Simulation summary

NdMg5Sb4 (P-3m1) by r2SCAN+rVV10 -> E_f -0.65 eV/atom
Pt3B2 (R-3c), (0001) slab by r2SCAN -> E_vac − EF 5.18 eV
Er2GeS (I41/amd), V_S^× center by r2SCAN (remark: 4f moments left out) -> change in total supercell magnetisation on introducing a vacancy 0.00 μ_B
La2SnO5 (Pnma) by HSE06 -> E_f -2.86 eV/atom
antifluorite Mg2C, Cu_i center by a hydrogen-like model (on r2SCAN's band mass) (remark: a hydrogen-like estimate) -> donor level below the CBM 0.02 eV, min(ET − EV, EC − ET) for the deepest defect level 0.02 eV
TaIn31Sn16S16 (P1) by r2SCAN+rVV10 -> bulk modulus B0 43 GPa
Cs3As2Cl9 (P-3m1) by HSE06 -> calculated smallest valence-to-conduction band separation at the same k-point 3.20 eV
Rb2TiO(P2O7) (Pnma) by r2SCAN -> mean atomic volume 17.0 Å³/atom
V2SiO4 (Pnma) by HSE06 -> calculated E_gap 3.00 eV
ZnGa2GeN4 (Pmn21) by r2SCAN -> density ρ 6.07 g cm⁻³, formation energy ΔEcp relative to the most competing phases -1 meV atom⁻¹, cohesive energy 4.24 eV/atom
Mg6SiO8 (Fm-3m) by HSE06 -> calculated E_gap 6.84 eV
Li18AuTa17O36 (P3m1) by r2SCAN -> mean atomic volume 9.6 Å³/atom
Zr2SiAs3 (P-4m2) by r2SCAN -> shear modulus μ 58 GPa, modulus of elasticity 150 GPa
ordered ZnTe0.2Se0.8 (I-4) by r2SCAN+rVV10 -> mean atomic volume 23.5 Å³/atom
BiSb3Te3 (R3m) by r2SCAN+rVV10 -> shear modulus μ 22 GPa, modulus of elasticity 54 GPa
EuRhIn (Pnma) by r2SCAN -> calculated E_gap 0.00 eV; vs measured: band gap = 0 eV (metallic, no gap)
Hf8C4N3 (C2/m), (010) slab by RPBE (remark: on the Hf2CN side of (010), O next to Hf, H to C) -> final-state energy EFS for H2O dissociation (adjacent fragments, RPBE) -1.38 eV
Zr5CSb3 (P63/mcm), (0001) slab by r2SCAN -> γ_surf 1.30 J/m2
BiIrS (P213) by HSE06 -> calculated E_gap 1.43 eV
CaAl2O4 (P21/m) by r2SCAN+rVV10 -> E_f -3.40 eV/atom; vs measured: CaAl2O4 (P21/c): formation enthalpy = -2326.3 kJ/mol, or -3.4444 eV/atom (298.15 K)
NaPd3B (P6/mmm), (0001) slab by r2SCAN (remark: on (0001), with the saddle 0.71 eV below the gas) -> r2SCAN activation energy for H2S dissociation from the gas phase 0.00 eV
MnGa2 (P-1), elements: metals by r2SCAN -> lowest antisite pair formation energy 0.72 eV
Ba3Si2B6O16 (P-1) by r2SCAN+rVV10 -> shear modulus μ 54 GPa, modulus of elasticity 136 GPa
MgMoO4 (P-1) by DD-r2SCANH with spin-orbit coupling -> offset of the lowest direct gap above the band gap computed with DD-r²SCANH 0.05 eV
Pt2CuAl (P4/mmm), V_Cu^× center, Cu-rich conditions by r2SCAN -> E_form 1.19 eV
CaGaN (P4/nmm), V_Ga^× center, Ga-rich conditions by r2SCAN -> E_form 2.68 eV
YIn7Se20 (Cm) by r2SCAN+rVV10 -> total magnetic moment per atom 0.00 μB per atom
Mg4OF6 (P42/nmc) by r2SCAN -> separation between the STH level and the top of the valence band 3.75 eV, self-trapping energy of the hole polaron 1.823 eV
ordered MgTe0.75Se0.25 (I-42m) by r2SCAN -> high-frequency dielectric constant ε∞ (r2SCAN) 4.83
CaCd3O4 (Cmmm) by r2SCAN+rVV10 -> mean atomic volume 13.0 Å³/atom
Hf6C (P-31m), (0001) slab by r2SCAN -> γ_surf 2.06 J/m2
CdGeN2 (Pna21), neutral N vacancy, N-rich by r2SCAN -> E_form 2.04 eV